Simulation summary

r2SCAN+rVV10 predicts that Sc$_{2}$ZrN$_{3}$ (space group I4/mmm, #139) has a density of states N(E) averaged over approximately E$_{F}$ ± 0.2 eV of 0.174 states/eV per atom. MACE-MPA-0 (machine-learned potential) gives BeCuAgSiS$_{4}$ (space group I-4, #82) a cell volume per atom of 18.2 A^3/atom. mBEEF gives tetragonal zircon BiVO4 (space group I41/amd) a ΔH$_{f}$ of -2.11 eV per atom. PET-OMat-S (machine-learned potential) gives AgHg2GaS4 (space group I-42m) a cell volume per atom of 24.5 A^3/atom. r2SCAN meta-GGA gives chalcostibite CuSbS$_{2}$ a cell volume per atom of 21.0 A^3/atom. In experiments on CuSbS2 (Pnma), the volume is 20.70 Å³/atom (diffraction). HISS predicts that HfTiSnO$_{6}$ (space group P312, #149) (at 1.5 gigapascals) has a calculated electronic band gap of 4.49 eV. HSE06 hybrid DFT gives AlY$_{2}$LuO$_{6}$ (space group P3m1, #156) a cell volume per atom of 12.2 A^3/atom. rSCAN predicts that Cu$_{2}$CdSnSe$_{2}$Te$_{2}$ (space group Fmm2, #42) (remark: doubtful: it includes the strain energy of another functional's geometry) has a ΔH$_{f}$ of -0.34 eV per atom. r2SCAN meta-GGA predicts that ZrMoW4 (space group F-43m) has a λ of 1.047 and an electron mean free path at 300 K of 1.862 nm. HSE06 hybrid DFT predicts that Cd$_{4}$SnTe$_{5}$ (space group Imm2, #44) has a cell volume per atom of 37.4 A^3/atom. HSE06 hybrid DFT predicts that Lu3Sc3TaO12 (space group R3) (remark: doubtful: the average over energy may be far from the value at the Fermi level itself, and can even change the other way) has a density of states N(E) averaged over approximately E$_{F}$ ± 0.4 eV of 0.468 states/eV per atom. r2SCAN meta-GGA predicts that SrLa2Se2F4 (space group I4/mmm) has a cell volume per atom of 19.2 A^3/atom. r2SCAN meta-GGA gives Cd3Hg2SeTe4 (space group R3m) (remark: doubtful: the gap is so narrow that the bands may be inverted) an effective mass of electrons of 0.03 mₑ. HSE06 hybrid DFT gives Lu$_{2}$TaNbO$_{8}$ (space group I-4, #82) a calculated electronic band gap of 5.44 eV. r2SCAN meta-GGA predicts that CaCdO2 (space group P3121, no. 152) (on the lattice of SrCdO2) has a lowest optical-branch frequency at the BZ center (negative for an imaginary mode) of 71.91 1/cm, an average ε$_{∞}$ of 4.037 and a static refractive index n(0) averaged over directions of 2.009. PET-OMat-S (machine-learned potential) predicts that Sc$_{2}$GaAlN$_{4}$ (space group P2/m, #10) ([100] axis strained uniaxially by +2%) has a ΔE vs. the undeformed cell of 3.430 meV atom⁻¹ and a uniaxial tensile stress (negative in compression) of 5.227 GPa. DFT (PBEsol) gives HfRe (space group Pm-3m, #221) a ρ(300 K) of 4.8 μΩ cm. HSE12s+SOC gives YRuSi (space group P-6m2) a density of states N(E) averaged over approximately E$_{F}$ ± 0.2 eV of 0.630 states/eV per atom and a mean Fermi speed of 4.458 10⁵ m/s. HSE06 hybrid DFT predicts that Ir$_{7}$In (space group Fm-3m, #225) (remark: without LO-TO splitting) has a maximum zone-center phonon frequency (no LO-TO splitting) of 237 1/cm. HSE06 hybrid DFT gives NbCo$_{4}$Ag (space group F-43m, #216) a net magnetization of 1.01 μ_B/atom. Stillinger-Weber (force field) gives Cd2Zn2SSe3 (space group Amm2) an elastic Debye temperature θ$_{D}$ of 282.7 K. r2SCAN meta-GGA predicts that HgZn$_{2}$SSe$_{2}$ (space group P3m1, #156) has a lattice parameter along the a axis of 4.035 Å, a c-axis lattice parameter of 10.08 Å, a ρ of 6.091 g/cm3 and a mean nearest-neighbour distance of 2.434 Å. DD-RSH-CAM gives YInGa$_{2}$N$_{4}$ (space group I-4, #82) ((001) in-plane biaxial strain of -2.4%) a calculated direct band gap of 3.036 eV. SCAN predicts that SrPt$_{3}$Ga$_{2}$ (space group P6/mmm, #191) has a ΔH$_{f}$ of -1.02 eV per atom.